| Crystal | Symmetry | System | Functional | Result | expt. |
|---|---|---|---|---|---|
| lithium thioindate (LiInS2) | No. 156 | - | PBEsol+D3(BJ) | hole effective mass (harmonic mean over directions) 0.781 m_e | - |
| MnFe2Ni9 | No. 164 | -1.5% uniaxial strain parallel to [11-20] | DFT (PBEsol) | computed Eg 0.00 eV | - |
| TiVO4 | No. 7 | (010)-plane biaxial strain: +3%, cell clamped out of plane | PW91 | DOS within ~0.4 eV of EF 0.311 states/eV per atom; largest on-site spin moment 0.965 μ_B | - |
| AuBr | P42/ncm | -4.5% uniaxial strain along [100] | MACE-MPA-0+D3(BJ) (machine-learned potential) | V/N 27.2 Å³/atom | unstrained AuBr (P42/ncm): volume = 28.02 Å³/atom (diffraction) |
| NiPtO4 | - | 2D slab, in-plane strain: +4%, biaxial | DFT (PBEsol) | ionisation energy 7.25 eV | - |
| LaBiSc2O6 | No. 156 | - | SevenNet-l3i5 (machine-learned potential) | ΔEf -2.77 eV atom⁻¹ | - |
| rock-salt lithium chloride | - | 3 GPa | DFT-LDA | computed Eg 6.54 eV | LiCl (Fm-3m) at ambient pressure: band gap = 9.4 eV |
| Na4PtO4 | No. 87 | - | MACE-MPA-0 (machine-learned potential) | elastic stiffness constant C44 13.95 GPa; νH 0.305; longitudinal acoustic velocity (polycrystalline average) 3.617 km s⁻¹; vt (polycrystal) 1.916 km s⁻¹; θD from the mean sound velocity 265.5 K | - |